According to PBEsol, a neutral N vacancy (next to 3 Ga and 1 In) in InGaN2 in R3m (28-atom cell, from the pure elements) has a formation energy of 2.53 eV. At the PBEsol level, a (11-20)-oriented surface of BaSrO2 in P-6m2 (5.5 Å thick) shows an electron affinity (EA) of 1.34 eV. At the HSE06+D3 level, a freestanding sheet of AuInTe2 in Pccm (1-layer) shows a calculated bandgap of 2.51 eV. At the r2SCAN level, a (1 1 0)-oriented surface of chalcopyrite AgInSe2 (8.6 Å thick) shows a γ_surf of 0.35 J/m^2. At the r2SCAN+SOC level, a neutral Ag vacancy (site 2 of 3) in Sr2Ag4ZnSn3 in P-4m2 (30-atom cell) shows an average DOS within approximately ±0.4 eV of the Fermi level of 0.451 states/eV per atom. At the HSE06 level, a neutral Ru vacancy in Ta2Ru in Cmcm (36-atom cell) shows an average DOS within approximately ±0.4 eV of the Fermi level of 0.458 states/eV per atom. At the r2SCAN level, Ni3PdCu8Si4 in Immm shows a formation energy from the elements of -0.17 eV per atom. At the HSE06 level, the (001) surface of MnPt2Zn8 in Immm (10.5 Å film) (remark: not the ground state; doubtful) shows a spin polarisation in the vicinity of the Fermi level of -20.29 %. At the HSE06 level, a neutral Sn vacancy in Ti6PdSn in Pm-3 (32-atom cell) shows an average DOS within approximately ±0.4 eV of the Fermi level of 0.733 states/eV per atom. At the PBEsol level, TaNbVW9 in Imm2 shows a V/N of 15.7 Å³ per atom. According to r2SCAN+D4, a (1 0 0)-oriented surface of MgCdS2 in P-4m2 (6.1 Å thick) has a γ_surf of 0.68 J/m^2. At the r2SCAN level, a neutral Ag antisite on the Au site (next to 6 Ba and 1 Pd) in Ba6PdAu2Ag in R3 (vs. pure elements, 30 atoms/cell) (remark: doubtful: it includes the strain energy of another functional's geometry) shows a formation energy of 1.24 eV. At the HSE12s level, a sheet of TlCuSe in P4/nmm (1 layer) shows a calculated bandgap of 1.33 eV. When TlCuSe (P4/nmm) is measured, the band gap is 0.56 eV (polycrystal, doped, Arrhenius fit of Hall carrier density). According to SevenNet-l3i5 (machine-learned potential), a (1 1 0)-oriented surface of MgZr4Zn in P4/mmm (8.9 Å thick) has a γ_surf of 1.03 J/m^2. According to v2-sregTM, a (1 1 0)-oriented surface of half-Heusler ErAuSn (4.7 Å thick) has a workfunction of 3.58 eV. According to r2SCAN+SOC, a (1 0 0)-oriented surface of ScPd2Cu in I4/mmm (4.0 Å thick) has an average DOS within approximately ±0.2 eV of the Fermi level of 0.583 states/eV per atom.